Calculations on full-Heusler Ru2TiGe (+3.6% shear strain between [110] and [001]) with hybrid DFT (HSE06) (remark: doubtful) yield a calculated band gap of 0.45 eV.
With PBEsol0, we obtain for antiperovskite Mg3NSb a calculated band gap of 2.05 eV. In the lab, Mg3NSb (Pm-3m) shows a smallest direct gap of 1.3 eV (film, 295 K, optical absorption onset).
Calculations on RbMg4As3 (P4/mmm) (on the lattice of RbMg4Sb3) with TASK yield a calculated band gap of 2.48 eV.
With hybrid DFT (HSE06), we obtain for CoKTe2 (R3m) a calculated band gap of 0.73 eV.
With hybrid DFT (HSE06), we obtain for Al4TiIr2 (R-3m) (on the lattice of Ir2CuAl4) a calculated band gap of 0.00 eV.
With hybrid DFT (HSE06), we obtain for ZnCd3Mg2O6 (C2) a calculated band gap of 2.46 eV.
Calculations on RhTa2Si2 (P4/mbm) with PBEsol+DMFT yield a calculated band gap of 0.00 eV.
With DFT-LDA, we obtain for AlRuSr2O6 (Fm-3m) (+1.5% biaxial strain in the (001) plane, other dimensions held) (remark: not the ground state) a calculated band gap of 0.00 eV.
With r²SCAN+D3(BJ), we obtain for Sn2VS3Se3 (R3) (+1.2% biaxial strain in the (0001) plane) a calculated band gap of 0.00 eV.
With DFT (PBEsol), we obtain for W5Nb2 (R-3m) (+1% biaxial strain in the (0001) plane) a calculated band gap of 0.00 eV.
With QSGW, we obtain for N3Cl (Cmc21) a calculated band gap of 6.97 eV.
With DFT (PBEsol), we obtain for AlPdMg4 (I422) a calculated band gap of 0.00 eV.
Calculations on Sr4Te2Br3Cl (Cm) with DD-RSH-CAM yield a calculated band gap of 4.62 eV.
Calculations on ZrYB4 (P6/mmm) (2 + 2 superlattice) with DFT (PBEsol) yield a calculated band gap of 0.00 eV.
Calculations on RbVF6 (R-3m) with DFT (r2SCAN) yield a calculated band gap of 3.46 eV.
Calculations on Sn2GeSi5 (Pmm2) with hybrid DFT (HSE06) yield a calculated band gap of 0.59 eV.